Simulation summary

1. yttrium tantalate (space group P2₁), +2.4% biaxial strain parallel to (001): PBE ⟨σ_∥⟩ (tension positive) 7.321 GPa
2. ordered Hf₀.₅Zr₀.₅O₂, two-dimensional crystal, +1% in-plane uniaxial strain perpendicular to the shortest lattice vector: PW91 ionization potential 8.14 eV
3. WVO₄ (space group Cmmm): r²SCAN electronic density of states near the Fermi level (within about 0.2 eV) 0.283 states/eV per atom, spin polarisation in the vicinity of the Fermi level 73.36 %, largest atomic spin magnetic moment 1.818 Bohr magnetons
4. CaCdZnTe₃ (space group P3m1): SevenNet-0+D3(BJ) (machine-learned potential) average volume per atom 35.0 Å³ per atom
5. Ti₆CN₅ (space group C2/m), +1.5% biaxial strain parallel to (001): PBE electronic density of states near the Fermi level (within about 0.4 eV) 0.405 states/eV per atom, strain energy 7.604 meV/atom, ⟨σ_∥⟩ (tension positive) 8.245 GPa
6. La₂ScFeO₆ (space group R3̄), under an applied pressure of 20 GPa: PBEsol (remark: doubtful) average volume per atom 10.8 Å³ per atom
7. β-tin silicon (space group I4₁/amd): r²SCAN electronic density of states near the Fermi level (within about 0.2 eV) 0.334 states/eV per atom, average v_F 13.03 10⁵ m/s, energy relative to the diamond cubic phase 433.9 meV/atom
8. stannite-type silver zinc tin sulfide, +5.4% [110]/[001] shear strain: PBEsol (remark: doubtful: the gap is so narrow that the bands may be crossed or inverted) calculated E_g 0.09 eV
9. PtPdNi₂Ge₄ (space group Pm): r²SCAN lattice constant a 5.540 angstrom, cell length b 3.562 angstrom, lattice constant c 6.039 angstrom, density 9.884 g/cc, mean nearest-neighbour distance 2.419 angstrom, angle between the a and c axes of the conventional cell 90.06 °
10. CdCl2, sheet: LDA conduction-band effective mass 0.44 m0
11. Li2TaNbSe6 (space group R3): PBE directional harmonic mean hole mass ⟨1/m_h*⟩⁻¹ 0.461 m0
12. ordered Ge₀.₉Si₀.₁ (space group R3m): PBE+D3(BJ) calculated E_g 0.32 eV
13. Ru₂IrNiSi₈ (space group P2/m), +1% biaxial strain in (001), no Poisson relaxation: r²SCAN mean nearest-neighbour distance 2.391 angstrom, min. Si–1NN distance 2.345 angstrom, maximum first-shell bond length around silicon 2.974 angstrom
14. ZnSn₃ (space group P6₃/mmc): MS2 ΔH_f 0.09 eV atom⁻¹
15. cubic antiperovskite Sr₃PbO: PBEsol isotropic aggregate V_P 4.026 km s⁻¹, isotropic aggregate V_S 2.505 km s⁻¹, elastic Debye temperature θ_D 274.7 K
16. ordered VZr₀.₅Ti₀.₅S₄, two-dimensional crystal: PBE WF 5.82 eV
17. KZn₂BO₃Cl₂ (space group R32), +0.8% biaxial strain parallel to (0001): PBEsol strain energy 0.706 meV/atom
18. HgNiO₂ (space group R3̄m), constrained to the CdNiO₂ lattice: LDA magnetization M 0.00 Bohr magnetons per atom
19. ordered Ge₀.₁₂₅Si₀.₈₇₅ (space group C2/m), -0.75% biaxial strain parallel to (010): Tersoff (force field) average volume per atom 20.1 Å³ per atom
20. KGaSiO₄ (space group P6₃): PBEsol directional harmonic mean hole mass ⟨1/m_h*⟩⁻¹ 2.517 m0
21. PdSi₂ (space group P6₃/mmc): TPSS calculated E_g 0.00 eV
22. antiperovskite Mn₃GaC (space group Pm3̄m): PW91 electronic density of states near the Fermi level (within about 0.2 eV) 0.706 states/eV per atom, spin polarisation in the vicinity of the Fermi level -39.65 %, largest atomic spin magnetic moment 1.269 Bohr magnetons [experimental value: ordered moment 1.8 μB (for Mn, neutron diffraction)]
23. Cd₅Ga₃ (space group R3̄m): rSCAN (remark: doubtful: it includes the strain energy of another functional's geometry) ΔH_f 0.10 eV atom⁻¹
24. ZrSSe, two-dimensional crystal: WC (remark: doubtful) electron affinity 5.03 eV